{"formula": "Li2ZrMoO4", "sg": "P-6m2", "xc": "DFT-LDA", "calculated bandgap energy [eV]": 0.00}
{"formula": "TiPt3SSe7", "sg": "Pm", "case": "at 1 GPa", "xc": "PBE+D3(BJ)", "mean density of states in a window of roughly ±0.4 eV centred on EF [states/eV per atom]": 0.263}
{"formula": "BaSrZr2O6", "sg": "Amm2", "xc": "DFT (PBEsol)", "calculated bandgap energy [eV]": 3.21}
{"formula": "Zn5Sb", "sg": "R32", "xc": "revPBE", "mean density of states in a window of roughly ±0.2 eV centred on EF [states/eV per atom]": 0.282}
{"formula": "AuBNCl", "sg": "P3m1", "xc": "rev-vdW-DF2", "cell parameter a [angstrom]": 3.169, "c [angstrom]": 6.764, "volumetric mass density [g/cc]": 7.262, "mean nearest-neighbor separation [angstrom]": 1.756}
{"formula": "GeSiN2O", "sg": "Cm", "case": "-3% uniaxial strain along [010]", "xc": "DFT (PBE)", "maximum first-shell bond length around germanium [angstrom]": 1.859, "⟨ε⊥⟩ [%]": 0.643}
{"formula": "Ti2HfCN2", "sg": "I4mm", "xc": "PET-MAD-S 1.6 (machine-learned potential)", "average volume per atom [Å³/atom]": 10.6}
{"formula": "Mg2ZrTiO6", "sg": "P4/mmm", "xc": "MACE-MPA-0 (machine-learned potential)", "lowest optical phonon frequency at Γ (imaginary shown as negative) [1/cm]": -285.9}
{"formula": "Au2P3", "sg": "C2/m", "case": "+4.5% uniaxial strain along [001], other dimensions held", "xc": "WC", "remark": "doubtful: the gap is so narrow that the bands may be crossed or inverted", "calculated Eg (direct) [eV]": 0.480}
{"formula": "ordered Sn0.5Ge0.5C4", "sg": "R3m", "xc": "DFT (PBE)", "heat of formation [eV atom⁻¹]": 1.10}
{"formula": "CuIn", "sg": "R-3m", "case": "on the lattice of AuIn", "xc": "LDA+SOC", "mean density of states in a window of roughly ±0.2 eV centred on EF [states/eV per atom]": 0.426}
{"formula": "ordered Ga1.5Al0.5O3", "sg": "Cm", "case": "-0.5% biaxial strain in the (100) plane", "xc": "DFT (PBE)", "maximum first-shell bond length around oxygen [angstrom]": 2.090, "strain perpendicular to the (100) plane [%]": 0.569}
{"formula": "Ga3PAs2", "sg": "P3m1", "case": "on the lattice of Al3PAs2", "xc": "AM05", "electron effective mass [m_e]": 0.08}
{"formula": "tetragonal CsO2", "sg": "I4/mmm", "measured": "a = 6.29 Å (CaC2 type, larger face-centred tetragonal cell), density = 3.77 g/cm³ (C11a)", "xc": "r2SCAN meta-GGA", "cell parameter a [angstrom]": 4.369, "c [angstrom]": 7.241, "volumetric mass density [g/cc]": 3.962, "mean nearest-neighbor separation [angstrom]": 1.871}
{"formula": "PbSnPBi", "sg": "R3m", "xc": "DFT (PBE)", "heat of formation [eV atom⁻¹]": 0.22}
{"formula": "theta-aluminum oxide", "case": "-1% biaxial strain in the (001) plane", "measured": "unstrained Al2O3 (C2/m): volume = 9.37 Å³/atom (diffraction)", "xc": "SevenNet-0+D3(BJ) (machine-learned potential)", "average volume per atom [Å³/atom]": 9.3}
{"formula": "Pt3Ag", "sg": "Cmmm", "xc": "r2SCAN meta-GGA", "remark": "doubtful", "average Fermi velocity [10⁵ m/s]": 4.964}
{"formula": "CsYAg8", "sg": "C2/m", "xc": "r2SCAN meta-GGA", "remark": "doubtful: it includes the strain energy of another functional's geometry", "heat of formation [eV atom⁻¹]": 0.07}
{"formula": "ordered Ga0.5Al0.5P", "sg": "R3m", "xc": "DFT (PBEsol)", "modulus of rigidity (Hill average) [GPa]": 46.95, "polycrystalline Young's modulus (Hill) [GPa]": 117.3, "elastic stiffness constant C11 [GPa]": 145.5, "elastic stiffness constant C12 [GPa]": 46.49, "elastic stiffness constant C13 [GPa]": 34.47}
{"formula": "KTlAl2H8", "sg": "Cmmm", "xc": "PET-MAD-S 1.6 (machine-learned potential)", "remark": "without LO-TO splitting", "top zone-centre optical mode [1/cm]": 1825}
{"formula": "W2Mo2Se7Te", "sg": "P3m1", "case": "+3% biaxial strain in the (0001) plane", "xc": "GFN1-xTB (tight binding)", "hole effective mass mh* harmonically averaged over directions [m_e]": 0.568, "elastic strain energy [meV atom⁻¹]": 17.46, "mean in-plane stress σ∥ (positive = tensile) [GPa]": 4.604}
{"formula": "MnFe2Co", "sg": "P2/m", "case": "-1% biaxial strain in the (001) plane", "xc": "DFT-LDA", "net spin moment [μ_B/atom]": 1.80}
{"formula": "Ag6O2ClI", "sg": "P4/mmm", "xc": "PBE+D3(BJ)", "remark": "doubtful", "mean density of states in a window of roughly ±0.2 eV centred on EF [states/eV per atom]": 0.097}
{"formula": "Sn2CdSeTe2", "sg": "P3m1", "xc": "DFT (PBE)", "remark": "without LO-TO splitting", "top zone-centre optical mode [1/cm]": 133}